First-principles data

| Crystal | Symmetry | System | expt. | Method | Remark | Cell volume per atom [Å³ per atom] |
|---|---|---|---|---|---|---|
| SnSi4Ge2C3 | Cm | - | - | DFT (PBEsol) | - | 14.9 |
| AgPb2Br5 (silver lead bromide) | C2/c | pressurized to 1 GPa | AgPb2Br5 (C2/c) at ambient pressure: volume 29.22 Å³/atom (diffraction) | CHGNet 0.3.0 (machine-learned potential) | doubtful: it relaxed to a cell whose proportions differ from the given one's by over 8% | 30.0 |
| Ge3Si6C | Cm | ε_[001] = +1.5%, uniaxial | - | HISS | - | 18.7 |
| Sn4SiGe3 | Pmm2 | - | - | DFT-LDA | - | 27.8 |
| Sn4GeS4Se6 | P3m1 | - | - | r2SCAN+D3(BJ) | - | 24.3 |
| Mg2Zn4Se4STe | P1 | - | - | PET-MAD-S 1.6 (machine-learned potential) | - | 24.3 |
| CaPb3Ga4O10 (calcium lead gallium oxide) | P1 | - | - | DFT (PBEsol) | - | 13.2 |
| intermetallic ScRhCuAu | Pmmm | - | - | PET-MAD-S 1.6 (machine-learned potential) | - | 15.2 |
| Li2ZnCl2Br2 | Cmmm | - | - | PBE0 | - | 21.1 |
| HgSnAs2 (mercury tin arsenide) | I-42d | - | - | DFT (r2SCAN) | - | 28.5 |
| Rb2PtH4 (rubidium platinum hydride) | I4/mmm | - | - | DFT (r2SCAN) | - | 20.8 |
| Ta3NbNi2 | Fmm2 | - | - | DFT (r2SCAN) | - | 15.5 |